First-principles data

PBE+D3(BJ) run on tungsten(IV) sulfide (WS2) (P63/mmc), ε_biax = +1.2% in the (0001) plane finished: lowest Γ-point phonon frequency excluding acoustic modes (imaginary reported as negative) = 29.47 1/cm, mean clamped-ion dielectric constant = 11.74, isotropically averaged refractive index n(λ → ∞) = 3.427; vs experimental value: unstrained WS2 (3R, R3m): electronic permittivity = 6.8 (along c, from reflectance at 0.83 um, at liquid-nitrogen temperature); unstrained WS2 (layered, uniaxial, P63/mmc): refractive index = 2.44 (at 1550 nm, along c, spectroscopic ellipsometry)
PBEsol run on NaAlSi (P4/nmm) finished: lowest Γ-point phonon frequency excluding acoustic modes (imaginary reported as negative) = 108.3 1/cm
non-SCC DFTB (tight binding) run on quartz (silicon(IV) oxide) (P3121), ε_biax = -1.5% in the (0001) plane finished: lowest Γ-point phonon frequency excluding acoustic modes (imaginary reported as negative) = 118.1 1/cm
PBEsol run on 2H-carborundum (P63mc), ε_biax = -2% in the (0001) plane finished: lowest Γ-point phonon frequency excluding acoustic modes (imaginary reported as negative) = 251.8 1/cm, mean clamped-ion dielectric constant = 7.103; vs experimental value: unstrained SiC (P63mc): electronic permittivity = 6.84 (along c, long-wavelength limit of Cauchy fit to measured indices)
PET-OMAD-S (machine-learned potential) run on wurtzite zinc monosulfide (P63mc), uniaxial strain ∥ [11-20]: +2.4%, transverse dimensions constant finished: lowest Γ-point phonon frequency excluding acoustic modes (imaginary reported as negative) = 71.99 1/cm
MEAM (force field) run on Mn3Co2Ni (P4/mmm) finished: lowest Γ-point phonon frequency excluding acoustic modes (imaginary reported as negative) = 127.9 1/cm
Tersoff (force field) run on GeSi3 (P3m1), ε_biax = -1% in the (10-10) plane finished: lowest Γ-point phonon frequency excluding acoustic modes (imaginary reported as negative) = 141.6 1/cm
r2SCAN run on NaLi3H8N4 (C2), under 4.5 GPa pressure finished: lowest Γ-point phonon frequency excluding acoustic modes (imaginary reported as negative) = 95.59 1/cm
PET-OMAD-S+D3(BJ) (machine-learned potential) run on K2SrH2Cl2 (P4/mmm), at 4 GPa finished: lowest Γ-point phonon frequency excluding acoustic modes (imaginary reported as negative) = -439.4 1/cm
PET-OMAD-S (machine-learned potential) run on TaHf5CN5 (P3m1) finished: lowest Γ-point phonon frequency excluding acoustic modes (imaginary reported as negative) = 70.34 1/cm
EAM (force field) run on CoAl3 (P4/mmm), +2.4% uniaxial strain along [100] finished: lowest Γ-point phonon frequency excluding acoustic modes (imaginary reported as negative) = 129.2 1/cm
PBEsol run on GaAlN2 (P4/mmm) finished: lowest Γ-point phonon frequency excluding acoustic modes (imaginary reported as negative) = 223.4 1/cm, mean clamped-ion dielectric constant = 6.497, isotropically averaged refractive index n(λ → ∞) = 2.549, optical anisotropy Δn (n_e − n_o) = 0.004; vs experimental value: Al0.5Ga0.5N (alloy, P63mc): electronic permittivity = 4.4 (film, in the basal plane, infrared ellipsometry)
PET-MAD-S 1.6 (machine-learned potential) run on Na2Au2TeSe (P4mm), at 1.5 GPa finished: lowest Γ-point phonon frequency excluding acoustic modes (imaginary reported as negative) = -61.88 1/cm
PET-OMAD-S (machine-learned potential) run on Pb2SeTe (P4/mmm), uniaxial strain ∥ [110]: +1.5%, transverse dimensions constant finished: lowest Γ-point phonon frequency excluding acoustic modes (imaginary reported as negative) = -46.21 1/cm
MACE-MPA-0 (machine-learned potential) run on LiFe6Ga4 (R-3m) finished: lowest Γ-point phonon frequency excluding acoustic modes (imaginary reported as negative) = 66.59 1/cm
rigid-ion Morse (force field) run on BaSrZr2O6 (R3m) (remark: doubtful) finished: lowest Γ-point phonon frequency excluding acoustic modes (imaginary reported as negative) = -67.93 1/cm
PET-OMat-S (machine-learned potential) run on PtAs2O6 (P-31m) finished: lowest Γ-point phonon frequency excluding acoustic modes (imaginary reported as negative) = 129.0 1/cm
PBEsol run on AgWO3 (Pm-3m) finished: lowest Γ-point phonon frequency excluding acoustic modes (imaginary reported as negative) = 77.17 1/cm
LDA run on HfSiC2 (R3m) finished: lowest Γ-point phonon frequency excluding acoustic modes (imaginary reported as negative) = 125.3 1/cm
PBE run on SrPbZr2O6 (Pmm2) finished: lowest Γ-point phonon frequency excluding acoustic modes (imaginary reported as negative) = 48.83 1/cm
PET-MAD-S 1.6 (machine-learned potential) run on SnPtSe4, two-dimensional structure, -1% equibiaxial in-plane strain finished: lowest Γ-point phonon frequency excluding acoustic modes (imaginary reported as negative) = 77.94 1/cm
PBE run on TiW (Cmmm), +1.6% biaxial strain in (010), no Poisson relaxation finished: lowest Γ-point phonon frequency excluding acoustic modes (imaginary reported as negative) = 138.2 1/cm
MACE-MPA-0 (machine-learned potential) run on Ni3Cu3Sn2 (Pm) finished: lowest Γ-point phonon frequency excluding acoustic modes (imaginary reported as negative) = 77.61 1/cm
SevenNet-0 (machine-learned potential) run on CuNbO3 (R3c) finished: lowest Γ-point phonon frequency excluding acoustic modes (imaginary reported as negative) = 29.82 1/cm
PBE+D3(BJ) run on WMoSe2Te2 (P3m1) finished: lowest Γ-point phonon frequency excluding acoustic modes (imaginary reported as negative) = 28.98 1/cm
PBEsol run on AuIn2Sn2 (I4mm) finished: lowest Γ-point phonon frequency excluding acoustic modes (imaginary reported as negative) = 23.58 1/cm
r2SCAN run on ScCu2InO4 (P-3m1) finished: lowest Γ-point phonon frequency excluding acoustic modes (imaginary reported as negative) = 45.84 1/cm
PET-MAD-S 1.6 (machine-learned potential) run on Ti2MoN3 (I4/mmm) finished: lowest Γ-point phonon frequency excluding acoustic modes (imaginary reported as negative) = -151.7 1/cm
PBE run on cuprite (red copper oxide) finished: lowest Γ-point phonon frequency excluding acoustic modes (imaginary reported as negative) = 68.82 1/cm
PBE run on IrCu2 (P-3m1) finished: lowest Γ-point phonon frequency excluding acoustic modes (imaginary reported as negative) = 85.72 1/cm
PBEsol run on SrCd2P2 (P-3m1) finished: lowest Γ-point phonon frequency excluding acoustic modes (imaginary reported as negative) = 71.89 1/cm
PBE run on InBN2 (P3m1) finished: lowest Γ-point phonon frequency excluding acoustic modes (imaginary reported as negative) = -131.0 1/cm